{"compound": "β-lead fluoride", "method": "r²SCAN", "bulk modulus K [GPa]": 77, "measured": "bulk modulus = 61.07 GPa (fluorite, 300 K, adiabatic, from single-crystal elastic constants, ultrasonic pulse)"}
{"compound": "CuAs2O4", "space_group": "P42/mbc", "method": "r²SCAN+D3", "calculated band gap [eV]": 1.6}
{"compound": "rock-salt strontium oxide", "space_group": "Fm-3m, no. 225", "method": "PET-OMATPES (a learned potential that was trained on r²SCAN), at its own relaxed structure and not DFT's", "E_f [eV/atom]": -3.0, "measured": "formation enthalpy = -141.1 kcal/mol (298 K)"}
{"compound": "Ca2AlTaO6", "space_group": "P21/c", "method": "RPBE", "total (electronic + ionic) dielectric constant": 27, "measured": "Ca(Al0.5Ta0.5)O3 (alloy, perovskite, P21/c): static permittivity = 20 (ceramic, microwave frequency)"}
{"compound": "scheelite-type strontium molybdate", "space_group": "I41/a, no. 88", "system": "based on the r2SCAN crystal structure", "method": "G₀W₀@r²SCAN", "calculated E_g^dir [eV]": 6.23}
{"compound": "spinel cadmium ferrite", "method": "r²SCAN+rVV10", "E_f [eV/atom]": -1.6, "measured": "formation enthalpy = -1069.8 kJ/mol, or -1.584 eV/atom"}
{"compound": "titanium trisulfide", "space_group": "P21/m, no. 11", "method": "SCAN", "E_f [eV/atom]": -1.1}
{"compound": "orthorhombic perovskite samarium scandate", "system": "based on the r2SCAN crystal structure", "method": "r²SCAN0", "remark": "4f levels left out", "calculated E_g^dir [eV]": 7.39, "measured": "SmScO3 (Pnma): band gap = 5.55 eV (film, ellipsometry)"}
{"compound": "CsCdAuS2", "space_group": "Cmme, no. 67", "method": "PBE+D3", "calculated band gap [eV]": 2.1, "measured": "CsCdAuS2 (phase not stated): band gap = 3.0 eV"}
{"compound": "pyrite iron disulfide", "space_group": "Pa-3, no. 205", "method": "PBE0", "calculated band gap [eV]": 3.5}
{"compound": "cubic sodium molybdate", "method": "B3LYP", "cell length a [Å]": 9.171, "measured": "a = 9.12 Å (spinel)"}
{"compound": "ferroelectric sodium nitrite", "method": "r²SCAN+rVV10, Reuss's bound, as under hydrostatic pressure", "bulk modulus K [GPa]": 31, "measured": "bulk modulus = 21.9 GPa (single crystal, diamond-anvil single-crystal XRD)"}
{"compound": "Os", "space_group": "P63/mmc", "method": "LDA", "orientation-averaged shear modulus G [GPa]": 290, "aggregate Young's modulus [GPa]": 716, "ν (polycrystalline)": 0.236, "elastic tensor component C11 [GPa]": 821, "elastic tensor component C12 [GPa]": 254, "elastic tensor component C13 [GPa]": 249, "measured": "shear modulus = 275.2 GPa (single crystal, Hill average of measured single-crystal constants), Young's modulus = 620 GPa (hexagonal, 298 K), Poisson's ratio = 0.25 (hcp), C11 = 749.5 GPa (single crystal, 300 K), C12 = 229.9 GPa (single crystal, 300 K), C13 = 217.8 GPa (single crystal, 300 K)"}
{"compound": "rock-salt LiCl", "space_group": "Fm-3m", "method": "HSE", "calculated band gap [eV]": 7.8, "measured": "band gap = 9.5 eV (approximate, exciton absorption not clearly separated, optical absorption)"}
{"compound": "lacunar spinel GaV4S8", "space_group": "F-43m, no. 216", "method": "vdW-DF3-opt2", "cell length a [Å]": 9.581, "measured": "a = 9.665 Å (295 K, synchrotron powder X-ray diffraction)"}
{"compound": "chalcostibite CuSbS2", "space_group": "Pnma", "method": "vdW-DF3-opt2", "remark": "without LO-TO splitting", "highest Γ-point phonon frequency [1/cm]": 332, "measured": "CuSbS2 (chalcostibite, Pnma): highest zone-centre phonon = 335 cm⁻¹ (film, Raman)"}
{"compound": "rock-salt NbC", "space_group": "Fm-3m", "method": "GGA-PBEsol", "mean atomic volume [Å³ per atom]": 11, "measured": "volume = 11.16 Å³/atom (diffraction)"}
{"compound": "hcp ruthenium", "space_group": "P63/mmc, no. 194", "method": "LAK", "cell length a [Å]": 2.739, "c-axis lattice parameter [Å]": 4.312, "measured": "a = 2.705, c = 4.281 Å (hcp (A3), 293 K)"}
{"compound": "2H-tungsten diselenide", "method": "HSE", "mean atomic volume [Å³ per atom]": 23, "measured": "volume = 20.15 Å³/atom (diffraction)"}
{"compound": "alpha-V2O5", "space_group": "Pmmn", "method": "PBE+D3", "mean atomic volume [Å³ per atom]": 13, "measured": "volume = 12.80 Å³/atom (292 K, diffraction)"}
{"compound": "Cs2CdGe3Se8", "space_group": "P212121, no. 19", "method": "r²SCAN+D3", "mean atomic volume [Å³ per atom]": 31, "measured": "volume = 31.10 Å³/atom (293 K, diffraction)"}
{"compound": "Tm2ZnS4", "space_group": "Pnma", "method": "OFR2", "E_f [eV/atom]": -1.8}
{"compound": "calcite-type cobalt carbonate", "method": "rev-vdW-DF2", "spin magnetic moment of Co [μB]": 2.46}
{"compound": "CrB-type PrNi", "method": "r²SCAN", "mean atomic volume [Å³ per atom]": 22, "measured": "volume = 22.06 Å³/atom (diffraction)"}